Within r²SCAN+U, Ac2NiFeO6 (R-3) is found to have an average volume per atom of 12.3 Å3/atom.

TlCdVO4 (Cc) was studied in GGA-PBEsol, where its net magnetic moment μ equals 0.00 μB/atom.

Within r²SCAN+rVV10, Sb2SeS2 (Cm) is found to have an average volume per atom of 29.4 Å3/atom.

Within r²SCAN+rVV10, Ac5Pt3 (P63/mcm) is found to have a formation enthalpy of -0.90 eV per atom.

Within r2SCAN meta-GGA, NbCuBe4 (Cmmm) is found to have an average volume per atom of 10.1 Å3/atom.

Within r2SCAN meta-GGA, Nd2(O2)3 (R-3c) (remark: 4f moments left out) is found to have a net magnetic moment μ of 0.00 μB/atom.

MgZr3Pd4 (Im-3m) was studied in r2SCAN meta-GGA, where its D_calc equals 8.32 g cm⁻³, its decomposition energy (negative if stable) equals 90 meV/atom, its cohesive energy of the solid equals 5.00 eV per atom and its N(EF) equals 0.89 per eV per atom.

Y3Pt5Al6 (Immm) was studied in a learned potential, quasi-harmonic to first order, on a structure that the potential relaxed and DFT didn't, where its coefficient of linear thermal expansion parallel to c at room temperature (machine learning force field) equals 12.7 ppm/°C.

Within r2SCAN meta-GGA, HgPd2F6 (R3) is found to have a largest site-resolved magnetic moment of 1.30 μB, a magnetisation μ0M of 0.00 T and a min(E_non-FM) − EFM of -182 meV per magnetic atom.

BaBiTeS2 (P21) was studied in r²SCAN+rVV10, where its D_calc equals 5.96 g cm⁻³, its decomposition energy (negative if stable) equals 63 meV/atom, its cohesive energy of the solid equals 3.83 eV per atom and its N(EF) equals 0.22 per eV per atom.

Within r2SCAN meta-GGA, LiMn6Ge4Bi2 (P6/mmm) is found to have an average volume per atom of 18.4 Å3/atom.

As measured, Yb2Au (Pnma) has a volume of 27.98 Å³/atom (diffraction). Yb2Au (Pnma) was studied in r2SCAN meta-GGA, where its average volume per atom equals 26.5 Å3/atom.

Within r2SCAN meta-GGA, ScMn2Fe4Ga4Ge2 (Immm) is found to have a D_calc of 7.39 g cm⁻³, a cohesive energy of the solid of 3.99 eV per atom and a N(EF) of 0.369 per eV per atom.

Within r2SCAN meta-GGA, Sr2CrRuO6 (I4/m) is found to have a calculated direct gap Eg^dir of 0.76 eV.

LuInN2 (Pmc21) was studied in HSEsol, where its formation enthalpy equals -0.87 eV per atom.

Cs2RbCrO4 (P21) was studied in r²SCAN+U (remark: the magnetic order is undecided), where its largest site-resolved magnetic moment equals 0.77 μB, its magnetisation μ0M equals 0.07 T and its min(E_non-FM) − EFM equals 0.0 meV per magnetic atom.